First-principles data

CaSnSb2O8 (space group Cmmm) by B3PW91 -> computed smallest direct gap 2.711 eV
Cd2HgZnTe4 (space group Cm), [001]–[010] shear strain: +1.5% by hybrid DFT (HSE06) -> computed band gap 1.1 eV
C4H8N10O8 (space group P-1), under 3 GPa by PET-OMat-S+D3(BJ) (machine-learned potential) -> volume 9 Å³/atom [measured: C4H8N10O8 (P-1) at ambient pressure: volume = 9.79 Å³/atom (296 K, diffraction)]
Al2LiAgO4 (space group P-6m2) by SevenNet-l3i5 (machine-learned potential) (remark: without LO-TO splitting) -> highest zone-center phonon 907 cm-1
MnGeSe3 (space group Cmcm) by hybrid DFT (HSE06) -> largest spin moment on one atom 4.144 μB
MoCo2Ti (space group I-4m2), at 10 GPa by EAM (force field) -> volume 13 Å³/atom
MgTa2O6 (magnesium tantalate) (space group P4_2/mnm), under biaxial strain of -1.5% in the (001) plane by DFT (LDA) -> electron effective mass 1.30 m_e
ZrTeClI (space group R3m) by rVV10 -> lowest optical phonon at the zone centre (negative if imaginary) 64.12 cm⁻¹
cubic copper(II) hexafluorozirconate (space group Fm-3m) by r2SCAN+D3(BJ) -> density of states within about 0.2 eV of the Fermi level 0.528 states/eV per atom, spin polarisation near the Fermi level -100 %, largest spin moment on one atom 0.816 μB, energy relative to the P-3 structure -83.54 meV/atom
Ni4ZnGaN2 (space group P-6m2) by RPA@r2SCAN -> formation energy 0.2 eV/atom
Pt3C (space group P6322) by DFT (LDA) -> volume 13 Å³/atom
Ba4PbBr10 (space group I4/m) by AM05 -> formation energy -2.3 eV/atom
ferberite (iron tungstate), under biaxial strain of +2.25% in the (001) plane by DFT (r2SCAN) -> lattice constant a 4.783 Å, lattice constant b 5.814 Å, lattice constant c 4.877 Å, density 7.436 g/cm³, mean distance to the nearest neighbour 1.898 Å, shortest distance from O to its first shell of neighbours 1.818 Å [measured: FeWO4 (P2/c): a = 4.742, b = 5.722, c = 4.971 Å (synchrotron powder XRD, on the paper's own axes); unstrained FeWO4 (ferberite, P2/c): density = 7.5 g/cm³ (natural mineral)]
C2N2S (space group Cmce), in the unit cell of C2N2Se by DFT (PBEsol) -> hole mass (harmonic mean over directions) 2.367 m_e
MnCr3Te4 (space group P-42m) by PBEsol+DMFT -> largest lasting moment of a d shell in the paramagnet 4.057 μB, largest instantaneous moment of a d shell 4.195 μB
Co2NiGa (space group P4/mmm), in the unit cell of Pt2NiGa by MS-B86bl -> computed band gap 0.0 eV
TaCo2Ni (space group I-4m2), [100]–[001] shear strain: +1.5% by HISS -> density of states within about 0.2 eV of the Fermi level 0.305 states/eV per atom, spin polarisation near the Fermi level -22.77 %, largest spin moment on one atom 2.203 μB
C3H6N10O3 (space group P1) by r2SCAN+rVV10 -> hole mass (harmonic mean over directions) 1.859 m_e
MoSi2-type Ti2Pd (space group I4/mmm) by DFT (r2SCAN) -> volume 16 Å³/atom [measured: volume = 16.00 Å³/atom (diffraction)]
VCoSb (space group F-43m), parallel magnetic moments by DFT (PBEsol) -> lattice constant a 5.746 Å, density 8.108 g/cm³, mean distance to the nearest neighbour 2.488 Å [measured: VCoSb (half-Heusler, F-43m): a = 5.8 Å]
Fe3NiSi4 (space group R3) by SevenNet-0 (machine-learned potential) -> formation energy -0.6 eV/atom
Ba2TiOS3 (space group Immm) by DFT (r2SCAN) -> hole mass (harmonic mean over directions) 0.641 m_e, shear modulus (Hill average) 36.00 GPa, Young's modulus (Hill average) 92.66 GPa, Poisson's ratio (Hill average) 0.287, longitudinal speed of sound in a polycrystal 5.139 km/s
Ca2Cd4Zn3Ga (space group P-4m2) by DFT (PBEsol) (remark: doubtful) -> density of states within about 0.2 eV of the Fermi level 0.418 states/eV per atom
Nb3ZnIn2 (space group P4/mmm) by DFT (r2SCAN) -> formation energy -0.1 eV/atom
SrCuGe3 (space group I4mm) by hybrid DFT (HSE06) -> formation energy -0.3 eV/atom
MoCr4In (space group F-43m) by DFT (PBEsol) -> density of states within about 0.2 eV of the Fermi level 0.713 states/eV per atom, shear modulus (Hill average) 99.57 GPa, Young's modulus (Hill average) 261.5 GPa, elastic constant C11 354.5 GPa, elastic constant C12 172.6 GPa, elastic constant C44 105.8 GPa
WCr2PtC (space group P4/mmm), under biaxial strain of +1% in the (001) plane by DFT (LDA) -> density of states within about 0.4 eV of the Fermi level 0.986 states/eV per atom, largest spin moment on one atom 1.123 μB
HAlS2 (space group Pmn21) by evGW0@r2SCAN -> computed band gap 3.5 eV
MoPtCo (space group P2_1/m) by DFT (PBEsol) -> lowest optical phonon at the zone centre (negative if imaginary) 122.5 cm⁻¹
CdPbSeTe (space group P4/nmm), at 3 GPa by DFT (r2SCAN) -> median energy of the optical transitions 2.586 eV
ordered Sr0.5Ca0.5Te2 (space group P4/nbm), -0.8% uniaxial strain parallel to [110] by hybrid DFT (HSE06) -> lattice constant a 6.915 Å, lattice constant c 8.256 Å, density 5.368 g/cm³, mean distance to the nearest neighbour 2.969 Å, shortest distance from Ca to its first shell of neighbours 3.308 Å, longest distance from Ca to its first shell of neighbours 3.318 Å
MnFePtPd (space group Imm2) by hybrid DFT (HSE06) (remark: doubtful: it relaxed to a cell whose proportions differ from the given one's by over 8%) -> magnetic moment 0.0 μB/atom